First-principles data

We ran PBEsol on the (001) surface of CaPtGa2 (Cmcm) (13.8 Å film) (remark: doubtful) and found that its DOS near E<sub>F</sub> (about ±0.2 eV) is 0.468 states/eV per atom.
When B<sub>2</sub>AsP (Pmc2<sub>1</sub>, no. 26) is calculated with GFN1-xTB (tight binding), the computed bandgap is 2.3 eV.
When the (110) surface plane of Rb<sub>2</sub>HgO<sub>2</sub> (I4/mmm, no. 139) (5.8 Å thin film) is calculated with HSE12s+SOC (remark: doubtful: it includes the strain energy of another functional's geometry), the γ<sub>surf</sub> is 0.1 J/m².
When In<sub>4</sub>SnTe<sub>5</sub> (I4/mmm, no. 139) is calculated with PET-OMAD-S (machine-learned potential), the min. optical phonon freq. at Γ (imag. as negative) is 23.96 cm⁻¹.
When the (110) surface plane of ZnSe (P4<sub>2</sub>/mnm, no. 136) (12.1 Å thin film) is calculated with HSEsol (remark: doubtful: the cell's symmetry or starting geometry may have kept it from a lower structure), the conduction band minimum below the vacuum level is 4.7 eV. Experimentally, ZnSe (F-43m) has an electron affinity of 4.12 eV ((110) face, photoemission ionisation energy minus band gap).
We ran HSE06 on the (11-20) surface plane of Cd<sub>3</sub>ZnS<sub>3</sub>Te (P3m1, no. 156) (10.3 Å thin film) and found that its computed E<sub>g</sub>^dir is 2.061 eV.
We ran SevenNet-0 (machine-learned potential) on the (010) surface plane of Sc<sub>3</sub>CoCu<sub>2</sub> (Cmmm, no. 65) (13.4 Å thin film) and found that its γ<sub>surf</sub> is 1.0 J/m².
We ran PBEsol on the (110) surface of VWSn (I4/mmm) (8.9 Å film) and found that its DOS near E<sub>F</sub> (about ±0.2 eV) is 0.989 states/eV per atom, its spin polarization ratio near the Fermi energy is -1.49 % and its largest local spin magnetic moment μ<sub>spin</sub> is 0.636 Bohr magnetons.
We ran PBEsol on Mg substituting for Ag (site 1 of 2) in Ag6InSb (P-6m2) (1 in 18) (remark: doubtful) and found that its substitution energy E<sub>sub</sub> is -0.5 eV.
When Co<sub>2</sub>PtNiAl<sub>2</sub> (P4mm, no. 99) is calculated with PBEsol+DMFT, the largest persistent d-electron local moment in the paramagnet is 0.728 Bohr magnetons, the max. instantaneous d moment is 1.546 Bohr magnetons and the quasiparticle mass enhancement factor m*/m<sub>b</sub> is 1.809.
When Na4AgI5 (R-3m) is calculated with r2SCAN, the m<sub>e</sub>* is 0.32 m_0.
When Y<sub>5</sub>Cd (P4/mmm, no. 123) is calculated with r2SCAN, the bulk modulus B is 41 GPa.
We ran r2SCAN on a gallium dopant on a cadmium site (Ga<sub>Cd</sub>) (site 1 of 6) in Cd<sub>6</sub>ZnS<sub>2</sub>Se<sub>5</sub> (R3m, no. 160) (1 out of 24) (remark: doubtful) and found that its substitution energy E<sub>sub</sub> is 1.0 eV.
When Ta<sub>2</sub>Pt<sub>9</sub>Ag (P4/mmm, no. 123) is calculated with PBEsol, the DOS near E<sub>F</sub> (about ±0.4 eV) is 0.427 states/eV per atom.
When a neutral cadmium-on-magnesium antisite (Cd<sub>Mg</sub>) in Cs<sub>2</sub>MgCdBi<sub>2</sub> (P-4m2, no. 115) (24-atom cell, μ<sub>i</sub> = μ<sub>i</sub>(pure element)) is calculated with r2SCAN, the defect formation energy is 0.6 eV.
We ran rMS-RPBEl on NdTe<sub>2</sub> (P4/nmm, no. 129) and found that its largest local spin magnetic moment μ<sub>spin</sub> is 2.948 Bohr magnetons.